DFT results

Crystal  Symmetry  Case  Theory  Remark  Result  experiment
Co$_{2}$Mn$_{3}$O$_{9}$  P$\bar{1}$  -  r2SCAN+U  -  atomic volume 9.1 Å^3/atom  -
Mg$_{2}$ZnTe$_{3}$  C2/m  -  r2SCAN+rVV10  -  density ρ 4.38 g/cm^3; energy of cohesion 2.92 eV per atom  -
In$_{2}$Ti$_{4}$N$_{3}$  P$\bar{3}$m1  -  DFT-r2SCAN  -  atomic volume 13.1 Å^3/atom  -
FeAlSi  I4mm  -  DFT-r2SCAN  -  G 105 GPa; tensile modulus 259 GPa  -
Rb2VSe3  Fmmm  -  DFT-HSE06  -  calculated min. direct gap 2.31 eV; calculated energy gap including spin-orbit interaction 2.19 eV  -
Ga$_{8}$B$_{7}$N$_{7}$Cl$_{24}$  P1  -  DFT-HSE06  -  calculated energy band gap 3.54 eV  -
Sc$_{7}$Pd$_{40}$AlSn$_{8}$  I4/mmm  (1 0 1) face  DFT-r2SCAN  -  surface energy 1.42 J m⁻²  -
platinum (Pt)  -  -  DFT (LDA)  -  atomic volume 14.8 Å^3/atom  volume = 15.09 Å³/atom (diffraction)
Mg9Ni7Sn8  F-43m  (110) surface, no spin  DFT-r2SCAN  -  surface energy 1.01 J m⁻²  -
Mn$_{2}$Co$_{12}$Ir$_{12}$B  P3  -  DFT-r2SCAN  the magnetic order is undecided  magnetic moment 1.03 μ_B/atom  -
WRe5Ga6Si6  Pmm2  -  DFT-r2SCAN  -  bulk modulus K 217 GPa  -
Sc3Ti4WRu4Os4  Fm-3m  (111) surface  DFT-r2SCAN  -  surface energy 2.91 J m⁻²  -